Computed values

| Compound | Symmetry | Case | experimental value | Functional | Result |
|---|---|---|---|---|---|
| AlN | - | gap: HSE06 | exciton binding energy 58 meV (wurtzite, ellipsometry) | the Bethe-Salpeter equation (on r2SCAN's bands) | lowest singlet exciton binding energy from the Bethe–Salpeter equation 0.218 eV; first bright exciton energy above S$_{1}$ 0.000 meV; total oscillator strength of the lowest bright exciton 0.84 per nm³; ΔE$_{ST}$ 22.8 meV |
| ordered Se$_{3}$Br$_{1.5}$Cl$_{0.5}$ | P1 | - | - | r2SCAN+D4 | ρ$_{calc}$ 4.23 g/cm3; formation energy ΔE$_{cp}$ relative to the most competing phases 1 meV atom⁻¹ |
| BiGeOsO$_{6}$ | P312 | - | - | DFT-r2SCAN | mean atomic volume 12.5 Å^3/atom |
| CrLiS$_{2}$ | P$\bar{3}$m1 | - | - | DFT-r2SCAN | net magnetic moment μ 0.00 μB per atom |
| Cu$_{3}$BiS$_{8}$ | R$\bar{3}$ | - | - | r2SCAN+rVV10 | ρ$_{calc}$ 5.04 g/cm3; formation energy ΔE$_{cp}$ relative to the most competing phases 68 meV atom⁻¹; cohesive energy of the solid 3.48 eV atom⁻¹; N(E$_{F}$) 0.31 per eV per atom |
| Sr3Lu2O5Br2 | I4/mmm | - | - | DFT-PBE | mean atomic volume 19.7 Å^3/atom |
| RhThGe | Cmcm | - | - | DFT-r2SCAN | mean atomic volume 21.4 Å^3/atom |
| ReCrMg$_{2}$O$_{6}$ | R3 | - | - | r2SCAN+rVV10 | site magnetic moment (max.) 2.35 Bohr magnetons; μ$_{0M}$ 0.00 T; energy of the lowest non-ferromagnetic order relative to the ferromagnetic state -29 meV per magnetic atom |
| FeLi$_{2}$CsF$_{6}$ | Immm | - | - | DFT-r2SCAN | ρ$_{calc}$ 3.63 g/cm3; formation energy ΔE$_{cp}$ relative to the most competing phases 45 meV atom⁻¹; cohesive energy of the solid 4.30 eV atom⁻¹ |
| MnFeO$_{4}$H$_{2}$ | Fdd2 | - | - | a test of r2SCAN's magnetic order (no splitting calculated) | HSE06 mean altermagnetic band splitting 0.000 eV |
| AuNa$_{3}$K$_{2}$O$_{4}$ | C2/m | - | - | r2SCAN+rVV10 | K$_{0}$ 51 GPa |
| BaAgF4 | I4/mcm | - | - | DFT-HSE06 | theoretical electronic band gap 3.09 eV |
| WCl$_{6}$ | R$\bar{3}$ | - | - | r2SCAN+D4 | net magnetic moment μ 0.00 μB per atom |
| NiY$_{2}$BaO$_{5}$ | Immm | - | - | DFT-PBE | site magnetic moment (max.) 1.38 Bohr magnetons; μ$_{0M}$ 0.00 T; energy of the lowest non-ferromagnetic order relative to the ferromagnetic state -143 meV per magnetic atom |
| ScCu$_{5}$S$_{4}$ | P$\bar{4}$2m | - | - | DFT-r2SCAN | mean atomic volume 16.7 Å^3/atom |
| Ti6O11 | Pm | - | - | r2SCAN+U | ρ$_{calc}$ 3.80 g/cm3; formation energy ΔE$_{cp}$ relative to the most competing phases 75 meV atom⁻¹; N(E$_{F}$) 0.07 per eV per atom |
| SiB$_{4}$CO$_{6}$ | P6$_{3}$mc | - | - | DFT-HSE06 | theoretical smallest valence-to-conduction band separation at the same k-point 7.03 eV |
| pyrophanite (MnTiO3) | R-3 | - | formation enthalpy -1355.6 kJ/mol (298 K) | DFT-HSE06 | enthalpy of formation -2.75 eV atom⁻¹ |
| UPS | I4/mmm | - | - | r2SCAN+rVV10 | shear modulus 60 GPa; Young's modulus E 149 GPa |
| CdBiS$_{2}$Br | C2/m | - | - | DFT-HSE06 | theoretical smallest valence-to-conduction band separation at the same k-point 2.58 eV |
| K$_{2}$CdN$_{12}$ | C222 | - | - | DFT-r2SCAN | net magnetic moment μ 0.00 μB per atom |
| antifluorite Na$_{2}$Se | - | - | volume 26.31 Å³/atom (diffraction) | DFT-PBE | mean atomic volume 26.8 Å^3/atom |
| ordered InSb$_{0.25}$As$_{0.75}$ | I$\bar{4}$2m | - | - | DFT-HSE06 | theoretical smallest valence-to-conduction band separation at the same k-point 0.32 eV |
| RuCo$_{3}$Li$_{8}$O$_{12}$ | P3m1 | - | - | r2SCAN+U | ρ$_{calc}$ 4.43 g/cm3; N(E$_{F}$) 0.191 per eV per atom |